SCAN+rVV10 gives Ca2ZrO4 [Pbam] a calculated direct gap Eg,dir of 4.349 eV.

N12-SX predicts that a sheet of Sb4STe5 [C2/m] (1 layer) has a calculated direct gap Eg,dir of 1.177 eV.

DFT-HSE06 gives a (1 0 0) slab of BaZnO2 [Pnma] (film 11.9 angstroms in thickness) a calculated direct gap Eg,dir of 2.463 eV.

DFT-HSE06 predicts that a (0 1 0) slab of Cd2ZnWO6 [P21/c] (film 8.2 angstroms in thickness) has a calculated direct gap Eg,dir of 3.606 eV.

DFT-HSE06 gives a (11-20)-oriented slab of LiSn3BiTe5 (≈9-Å-thick layer with the outermost Sn substituted by Ge, indices in the ordered crystal's lattice basis) a calculated direct gap Eg,dir of 0.903 eV.

HSE06@PBE predicts that the (010) surface of SiGe [Cm] (7.9 Å film, hydrogen-capped) has a calculated direct gap Eg,dir of 1.826 eV.

DFT-HSE06 predicts that a (11-20) slab of RbNbCl6 [R-3m] (film 19.2 angstroms in thickness) has a calculated direct gap Eg,dir of 3.302 eV.

DFT-HSE06 gives a (11-20) slab of LiBa2CuP2 [P-6m2] (film 8.6 angstroms in thickness) a calculated direct gap Eg,dir of 1.428 eV.

HSEsol predicts that a two-dimensional crystal of HfSSe [P21/m] (1 monolayer) has a calculated direct gap Eg,dir of 1.468 eV.

HSE06+D3 gives a two-dimensional crystal of Bi2S2Te [R-3m] (N = 3 layers) a calculated direct gap Eg,dir of 1.891 eV.

HSE03 predicts that the (001) surface of BaCaSn [Pnma] (19.1 Å film) has a calculated direct gap Eg,dir of 0.608 eV.

HISS predicts that a (0 1 0) slab of InGaB2As4 [P1] (film 3.7 angstroms in thickness) has a calculated direct gap Eg,dir of 2.441 eV.

DFT-HSE06 predicts that a (10-11)-oriented slab of SrO (ca. 15 Å thick, outermost oxygen exchanged for sulfur) has a calculated direct gap Eg,dir of 2.325 eV.

HISS predicts that a (0 1 0) slab of Cd5SeTe4 [Imm2] (film 11.3 angstroms in thickness) has a calculated direct gap Eg,dir of 2.215 eV. Experiment gives bulk Cd5SeTe4 (alloy, F-43m) a band gap of 1.43 eV (photoluminescence).

DFT-HSE06 gives a (1 0 0) slab of Cd3Zn2S5 [C2] (film 13.4 angstroms in thickness) a calculated direct gap Eg,dir of 2.129 eV.

DFT-PBEsol predicts that a (1 0 0) slab of NaCa3Bi2H [Immm] (film 9.2 angstroms in thickness) (remark: doubtful: the gap is so narrow that the bands may be crossed or inverted) has a calculated direct gap Eg,dir of 0.092 eV.

rVV10 predicts that a two-dimensional crystal of CBiO3 [R-3m] (1 monolayer) has a calculated direct gap Eg,dir of 2.347 eV.

DFT-HSE06 gives a (11-20) slab of SrHSBr [P63mc] (film 7.0 angstroms in thickness) a calculated direct gap Eg,dir of 4.287 eV.

DFT-HSE06 predicts that a two-dimensional crystal of SrGe2P2 [R-3m] (N = 2 layers) has a calculated direct gap Eg,dir of 0.526 eV.

HISS gives a (100)-oriented slab of K2NaScF6 (ca. 12 Å thick, outermost fluorine exchanged for hydrogen) a calculated direct gap Eg,dir of 4.719 eV.

HISS predicts that a (10-10) slab of ScAl5N6 [P31m] (film 4.8 angstroms in thickness) has a calculated direct gap Eg,dir of 4.088 eV.

HISS+SOC predicts that KAuCl2 [C2/m] has a calculated direct gap Eg,dir of 5.797 eV.

optB86b-vdW gives a (0 1 0) slab of lithium azide (LiN3) [C2/m] (film 11.5 angstroms in thickness) a calculated direct gap Eg,dir of 3.916 eV.

HSE06+D3 gives a sheet of InGa3Se4 [P2/m] (1 layer) a calculated direct gap Eg,dir of 2.741 eV.

MVS predicts that a (0 1 0) slab of InAl2P2As [Cm] (film 10.0 angstroms in thickness) has a calculated direct gap Eg,dir of 1.859 eV.

DFT-HSE06 gives a (11-20) slab of MgCd2S2Te [P3m1] (film 10.6 angstroms in thickness) a calculated direct gap Eg,dir of 2.116 eV.

DFT-HSE06 gives a (11-20) slab of Cd2ZnSe3 [P3m1] (film 6.3 angstroms in thickness) a calculated direct gap Eg,dir of 2.467 eV. Measurements on bulk Cd2ZnSe3 (alloy, P63mc) find a band gap of 1.99 eV (295 K, photoluminescence).

HSE12 predicts that CsKNa2Te2 [P-3m1] has a calculated direct gap Eg,dir of 2.980 eV.

DFT-HSE06 gives Ba2CaWO6 [C2/m] a calculated direct gap Eg,dir of 4.329 eV. As measured, Ba2CaWO6 (I4/m) has an optical gap of 3.6 eV (at room temperature, from the onset of optical absorption).

HSE03 gives the (11-20) surface of Ga3Al2N2As3 [R3m] (5.5 Å film) a calculated direct gap Eg,dir of 1.042 eV.

sX-LDA predicts that a two-dimensional crystal of H2HgNCl [Pmma] (N = 2 layers) has a calculated direct gap Eg,dir of 2.103 eV.

DFT-HSE06 predicts that a two-dimensional crystal of PbAt2 [R-3m] (1 monolayer) has a calculated direct gap Eg,dir of 3.088 eV and an orientationally averaged effective hole mass (harmonic average) of 0.929 m₀.